Simulation summary

According to GGA-PBEsol, tetragonal ordered Sc0.2In0.8N (I4/m) has a lowest zone-center optical phonon frequency (negative if imaginary) of 137.7 cm⁻¹. According to GAM, monoclinic ordered K0.5Na0.5AgC2N2 (P2/m) has a static dielectric constant of 4.0. At the r²SCAN level, Ag2SnTe3 (Cmc21) shows a lowest zone-center optical phonon frequency (negative if imaginary) of 20.91 cm⁻¹, a mean κ_lat (T = 300 K) of 0.905 W/mK and a κl,avg (300 K, no isotope scattering) of 0.907 W/mK. According to PBEsol on HSE06 bands+SOC, orthorhombic ordered In0.25Al0.75As (Amm2) has a directionally averaged electron mobility at 300 K of 395.4 cm²/Vs and an isotropically averaged hole mobility (T = 300 K) of 272.7 cm²/Vs. At the GGA-PBEsol level, cubic CuGaC4P4 (P-43m) shows a harmonic mean of the directional hole effective masses of 1.256 m_e, an elastic tensor component C11 of 37.53 GPa, an elastic tensor component C12 of 37.52 GPa, an elastic tensor component C44 of -0.23 GPa and a highest phonon frequency at q = 0 for the cell used in the calculation of 1410 cm⁻¹. At the PET-OMat-S (machine-learned potential) level, δ-Pd2Al3 (P-3m1) (under biaxial strain of -1% in the (11-20) plane) (remark: without LO-TO splitting) shows a top zone-centre optical mode of 341 cm⁻¹. In the lab, MgF2 (P42/mnm) shows a thermal conductivity of 15 W/(m K) (293 K), a thermal conductivity of 21 W/(m K) (single crystal, in the basal plane) and a thermal conductivity of 21 W/(m K) (rutile, single crystal, along c, 300 K). At the PET-MAD-S 1.6+D3(BJ) (machine-learned potential) level, rutile magnesium fluoride (initially in the rutile phase) shows a mean κ_lat (T = 300 K) of 22.74 W/mK, a lattice thermal conductivity perpendicular to the c axis at 300 K of 18.78 W/mK, a c-axis phonon thermal conductivity κph at T = 300 K of 30.68 W/mK and a κl,avg (300 K, no isotope scattering) of 23.11 W/mK. According to HSE06, rhombohedral ordered Mg0.6Zn0.4S (R3m) (in the Cd3Zn2S5 lattice) has a calculated direct gap Eg,dir of 3.339 eV. According to PBE0, Cd2MnS3 (P63mc) (+1% biaxial strain in the (11-20) plane) (remark: not the ground state) has a calculated E_gap of 2.58 eV. According to optB88-vdW, BaPdZn2 (R-3m) has an atomic volume of 24.2 Å³ per atom. According to GGA-PBEsol, α-calcium hydride has a VRH shear modulus G of 35.02 GPa, a Young's modulus (Voigt–Reuss–Hill average) of 85.24 GPa, a Poisson's ratio (Voigt–Reuss–Hill average) of 0.217, an aggregate compressional wave velocity VP of 6.892 km/s and a transverse wave speed cT in a polycrystalline solid of 4.144 km/s. According to HSE06, monoclinic BaAgSi2P3 (P21/m) has a calculated direct gap Eg,dir of 2.332 eV. According to LDA, Hg2Ge2Sb3As (C2) has a formation energy per atom of 0.10 eV/atom. According to rev-vdW-DF2, tetragonal FePt2Ni (P4/mmm) ([001] axis strained uniaxially by -1.5%) has a D(E) averaged from about 0.2 eV below to about 0.2 eV above EF of 0.948 states/eV per atom, an average Fermi velocity of 3.057 10⁵ m/s, a spin polarisation of the electronic states near the Fermi level of -56.76 %, a maximum atom-resolved spin moment of 3.087 μB, a strain energy per atom of 1.648 meV per atom and a stress along the uniaxial loading direction (positive for tension) of -2.508 GPa. According to HSE06, AlAsS4 (I-4) has a calculated E_gap of 2.83 eV. At the r2SCAN+D4 level, KRbCdZn2Se4 (Cm) (remark: doubtful: it includes the strain energy of another functional's geometry) shows a formation energy per atom of -1.02 eV/atom. At the HSE06 level, orthorhombic Ti3Ru (Immm) (under biaxial strain of -2% in the (001) plane) shows a D(E) averaged from about 0.2 eV below to about 0.2 eV above EF of 0.738 states/eV per atom, an average Fermi velocity of 3.205 10⁵ m/s, a strain energy per atom of 13.89 meV per atom and an average in-plane stress (tensile positive) of -7.147 GPa. At the GGA-PBEsol level, Lu3InC6N12 (R3) shows an atomic volume of 14.9 Å³ per atom. At the PBEsol+DMFT level, tetragonal LaCo2Ag (P4/mmm) shows a largest local d moment surviving at long times in the paramagnet of 0.740 μB, a largest instantaneous d-electron local moment of 1.506 μB and a mass enhancement m*/m of 2.385. According to r²SCAN, triclinic AgZn3InS5 (P1) (pressurized to 3 GPa) has a longest In–X distance (X = first-shell neighbor) of 2.484 angstrom and a relative volume variation of -3.842 %. As measured, HfN (Fm-3m) has a volume of 11.53 Å³/atom (diffraction). At the vdW-DF3-opt1 level, rock-salt HfN (Fm-3m) shows an atomic volume of 11.4 Å³ per atom. According to HSE06, tetragonal Ba2CdWO6 (I4/m) (pressurized to 4 GPa) has a calculated E_gap of 4.68 eV. At the PBEsol+DMFT level, L12 VIr3 shows a largest local d moment surviving at long times in the paramagnet of 0.143 μB, a largest instantaneous d-electron local moment of 1.816 μB and a mass enhancement m*/m of 1.092. According to PET-OMat-S (machine-learned potential), hexagonal Hf4C2SbTe (P-6m2) (remark: without LO-TO splitting) has a top zone-centre optical mode of 541 cm⁻¹.